sodium bromate (NaBrO3) (P213, no. 198) was studied in r²SCAN, where its energy of formation equals -0.62 eV/atom. Experiment gives it a formation enthalpy of -334.1 kJ/mol (298.15 K, National Bureau of Standards evaluation of thermochemical measurements).
Within MS2, CaTi2O4-type magnesium chromite is found to have an energy of formation of -2.45 eV/atom. In the lab, MgCr2O4 (Fd-3m) shows a formation enthalpy of -418.54 kcal/mol, or -2.5928 eV/atom (298 K).
stannite copper cobalt tin sulfide was studied in PBEsol, where its energy of formation equals -0.34 eV/atom.
Within r2SCAN+rVV10, corrected for spin-orbit coupling, LaPt (Cmcm) is found to have an energy of formation of -1.20 eV/atom. In the lab, LaPt (Cmcm) shows a formation enthalpy of -199 kJ/mol (298 K, high temperature calorimetry).
Within r²SCAN, calcite-type GaBO3 (R-3c) is found to have an energy of formation of -2.34 eV/atom.
Within PET-OMat (a learned potential that was trained on PBE), at its own relaxed structure and not DFT's, osmium sesquisilicide (Os2Si3) (Pbcn, no. 60) is found to have an energy of formation of -0.43 eV/atom. Measurements on Os2Si3 (Pbcn) find a formation enthalpy of -49.5 kcal/mol (298 K).
Within r2SCAN0, Li4GeS4 (Pnma) is found to have an energy of formation of -1.27 eV/atom.
ferroelectric sodium nitrite was studied in r2SCAN+rVV10, where its energy of formation equals -0.98 eV/atom. In the lab, it shows a formation enthalpy of -359 kJ/mol (rhombic, 298 K).
O8Te3Zr (Ia-3, no. 206) was studied in revPBE+D3, where its energy of formation equals -1.57 eV/atom.
beta-NaFeO2-type lithium gallium selenide was studied in vdW-DF-cx, where its energy of formation equals -0.88 eV/atom.
Within revPBE, chromium aluminum carbide MAX phase is found to have an energy of formation of -0.17 eV/atom.
osmium digermanide (OsGe2) (C2/m, no. 12) was studied in rev-vdW-DF2, where its energy of formation equals -0.06 eV/atom.
Within vdW-DF3-opt2, disodium octaborate (Na2B8O13) (P21/c, no. 14) is found to have an energy of formation of -2.53 eV/atom. When it is measured, the formation enthalpy is -5902.8 kJ/mol (298 K).
Within B3LYP, strontium bismuth niobate (SrBi2Nb2O9) (Cmc21, no. 36) is found to have an energy of formation of -2.47 eV/atom.
zinc-blende aluminum phosphide was studied in PBE+D3, where its energy of formation equals -0.58 eV/atom. In experiments on it, the formation enthalpy is -39.8 kcal/mol, or -0.863 eV/atom (298 K).
Within vdW-DF3-opt2, double perovskite CaO6Sr2W (P21/c, no. 14) is found to have an energy of formation of -3.05 eV/atom.
sodium ferrite (NaFeO2) (Pna21, no. 33) was studied in PBEsol, where its energy of formation equals -1.51 eV/atom. As measured, it has a formation enthalpy of -1.809 eV/atom (orthorhombic, 298 K).
half-Heusler zirconium nickel tin was studied in BLYP, where its energy of formation equals -0.64 eV/atom.
EuKS4Si (P21, no. 4) was studied in r2SCAN+rVV10, where its energy of formation equals -1.50 eV/atom.
strontium hydroxide (Sr(OH)2) (Pnma, no. 62) was studied in r2SCAN+rVV10, where its energy of formation equals -2.01 eV/atom. When it is measured, the formation enthalpy is -959 kJ/mol, or -1.988 eV/atom (298 K).
Within PBE, O6RbScSe2 (P63mc, no. 186) is found to have an energy of formation of -1.75 eV/atom.
HfMo2 (Fd-3m, no. 227) (single point on the r2SCAN geometry) was studied in RPA, where its energy of formation equals -0.13 eV/atom. In experiments on it, the formation enthalpy is -19.2 kJ/mol (powder, high-temperature direct synthesis calorimetry).
Within vdW-DF2, PbTe3Tl4 (I4/mcm, no. 140) is found to have an energy of formation of -0.38 eV/atom.
Within vdW-DF-cx, ClNa3O4W (P4/nmm, no. 129) is found to have an energy of formation of -2.15 eV/atom.
ytterbium(II) chloride (YbCl2) (Pbca, no. 61) was studied in BEEF-vdW, where its energy of formation equals -2.43 eV/atom. In experiments on it, the formation enthalpy is -191.1 kcal/mol (298 K).
Within LAK, CsCl-type AuTm (Pm-3m, no. 221) is found to have an energy of formation of -0.84 eV/atom.
Cs2CuNbSe4 (Fddd, no. 70) was studied in r2SCAN+D4, where its energy of formation equals -1.15 eV/atom.
CeIn3 (Pm-3m) was studied in LAK, where its energy of formation equals -0.57 eV/atom. When CeIn3 (Pm-3m) is measured, the formation enthalpy is -47.88 kcal/mol (AuCu3 type, 298 K, DTA).
BaS5Sn2 (Pccn, no. 56) was studied in BLYP, where its energy of formation equals -0.82 eV/atom.
Within rev-vdW-DF2, Ba3Sr2Ti5O15 (C2/m) is found to have an energy of formation of -3.35 eV/atom.
rock-salt zirconium nitride (Fm-3m, no. 225) was studied in SCAN, where its energy of formation equals -1.96 eV/atom. In experiments on it, the formation enthalpy is -365.3 kJ/mol (fcc metal lattice, 298 K).
antifluorite lithium sulfide was studied in RPBE, where its energy of formation equals -1.30 eV/atom. Measurements on it find a formation enthalpy of -441.4 kJ/mol (298 K).